Computed values

crystal & symmetry & system & functional & fractional contribution of the wave-like channel to κph at room temperature from the BTE using a machine-learning potential (MLP) [%] & relative contribution of four-phonon processes to the scattering of heat-carrying modes at room temperature, from the Boltzmann transport equation with a machine-learned potential [%] & phonon MFP at 50% of cumulative κL at room temperature from the Boltzmann transport equation with an MLIP [nm] & a-axis lattice thermal conductivity at room temperature (BTE, machine-learned potential) [W/m-K] & lattice contribution to the thermal conductivity along b at room temperature (Boltzmann transport, ML interatomic potential) [W/m-K] & c-axis κ_lat at room temperature from Boltzmann transport with a machine-learned force field [W/m-K] & observed \\
\hline
HfCuAl & F-43m & temperature: 300 & Boltzmann equation in PET-MAD, on a structure that the potential relaxed and DFT didn't & 0.30 & 35.6 & 133.0 & 16.61 & 16.61 & 16.61 & - \\
BaMgTaN3 & Cmcm & temperature: 300 & Boltzmann equation in PET-MAD, on a structure that the potential relaxed and DFT didn't & 2.26 & 5.3 & 57.9 & 11.03 & 9.70 & 15.22 & - \\
HfOSe & No. 198 & temperature: 300 & Boltzmann equation in PET-MAD, on a structure that the potential relaxed and DFT didn't & 1.58 & 3.3 & 43.7 & 7.13 & 7.13 & 7.13 & - \\
Mg₄B₆O₁₃ & No. 217 & temperature: 300 & Boltzmann equation in PET-MAD, on a structure that the potential relaxed and DFT didn't & 2.78 & 3.2 & 92.8 & 23.74 & 23.74 & 23.74 & - \\
CdGa2O4 & Fd-3m & temperature: 300 & Boltzmann equation in PET-MAD, on a structure that the potential relaxed and DFT didn't & 6.96 & 4.4 & 54.9 & 10.24 & 10.24 & 10.24 & - \\
strontium oxide (SrO) & No. 225 & temperature: 300, grain: 20 & Boltzmann equation in PET-MAD, on a structure that the potential relaxed and DFT didn't & 0.88 & 11.9 & 93.0 & 12.93 & 12.93 & 12.93 & thermal conductivity 10 W/(m K) (300 K), thermal conductivity 0.12 W/(cm K) (rocksalt, 298 K) \\
SrCu2O4 & I41/a & temperature: 300 & Boltzmann equation in PET-MAD, on a structure that the potential relaxed and DFT didn't & 2.63 & 4.5 & 63.2 & 12.44 & 12.44 & 12.32 & - \\
gallium aluminum oxide (Ga₃Al₅O₁₂) & No. 8 & temperature: 300 & Boltzmann equation in PET-MAD, on a structure that the potential relaxed and DFT didn't & 2.56 & 3.1 & 62.2 & 14.06 & 27.87 & 15.91 & - \\
lanthanum copper molybdenum oxide (La₄Cu₃MoO₁₂) & No. 59 & temperature: 300 & Boltzmann equation in PET-OMat, on a structure that the potential relaxed and DFT didn't & 18.00 & 9.0 & 21.7 & 1.84 & 2.25 & 2.02 & - \\
VOF & No. 62 & temperature: 300 & Boltzmann equation in PET-OMat, on a structure that the potential relaxed and DFT didn't & 2.95 & 5.7 & 23.2 & 8.55 & 6.36 & 23.00 & - \\
NaMoO2 & R-3m & temperature: 300 & Boltzmann equation in PET-OMat, on a structure that the potential relaxed and DFT didn't & 1.22 & 16.5 & 24.6 & 19.22 & 19.22 & 4.68 & - \\
Lu₄HfGeSiO₁₂ & No. 5 & temperature: 300 & Boltzmann equation in PET-MAD, on a structure that the potential relaxed and DFT didn't & 3.73 & 2.8 & 86.2 & 12.74 & 10.80 & 10.30 & - \\